First-principles data

We ran DFT-LDA on AlGa2N3 (Imm2) and found that its V/N is 10.9 Å3/atom.
When rhombohedral SrSnF6 (R-3) is calculated with HSE06 hybrid DFT, the calculated band gap E_g is 7.55 eV.
When monoclinic SrCa3Pt4Ga2 (C2) is calculated with r2SCAN meta-GGA, the average distance from Ca to its 15 nearest neighbors is 3.366 angstrom and the average distance from Sr to its 15 nearest neighbors is 3.375 angstrom.
Experiment gives MnCo2Sn (Fm-3m) a volume of 13.57 Å³/atom (diffraction). When tetragonal MnCo2Sn (P4/mmm) is calculated with MACE-MPA-0 (machine-learned potential), the V/N is 13.5 Å3/atom.
When YMgAl (P-62m) is calculated with rev-vdW-DF2, the density of states within about 0.2 eV of the Fermi energy is 0.601 states/eV per atom.
When monoclinic CaPb2SnTe4 (P2/m) (+1.2% uniaxial strain along [001]) is calculated with DFT (PBEsol), the calculated band gap E_g is 0.44 eV.
We ran r²SCAN+rVV10+SOC on rhombohedral LuInS2 (R3m) and found that its calculated E_g^dir is 2.033 eV.
When orthorhombic Sr2SiS4 (Ama2) is calculated with PET-OMAD-S (machine-learned potential), the heat of formation is -1.62 eV/atom.
In the lab, unstrained RbNaS (P4/nmm) shows a volume of 27.78 Å³/atom (diffraction). When tetragonal RbNaS (P4/nmm) (-1% uniaxial strain along [001]) is calculated with DFT (PBEsol), the V/N is 27.1 Å3/atom.
When trigonal Pb3FeNb2O9 (P-3m1) (on the lattice of Ba3FeNb2O9) is calculated with DFT (PBEsol), the average nearest-neighbor distance is 2.161 angstrom and the ⟨d⟩ from the Pb site to its 12 NNs is 2.870 angstrom.
We ran r²SCAN+SOC on tetragonal InGa2AlAs4 (I-42m) and found that its V/N is 24.1 Å3/atom.
We ran PET-OMat-S (machine-learned potential) on CoPS (Pmn21) (+2% uniaxial strain along [100]) and found that its strain energy per atom is 3.213 meV per atom and its uniaxial normal stress (compression negative) is 3.793 GPa.
We ran HSE06 hybrid DFT on AgInSnSe4 (I-4) and found that its V/N is 29.1 Å3/atom.
We ran PET-OMAD-S (machine-learned potential) on monoclinic TaTiGe2Si2 (C2) and found that its B_0 is 149 GPa.
When antifluorite Li2O (+4.5% uniaxial strain along [111], other dimensions held) is calculated with DFT (PBEsol), the average electron effective mass is 0.52 m0.
We ran r2SCAN meta-GGA on cubic TiTa2Ru (F-43m) (at 9 GPa) and found that its density of states within about 0.2 eV of the Fermi energy is 0.954 states/eV per atom and its average electron speed at the Fermi level is 4.790 10⁵ m/s.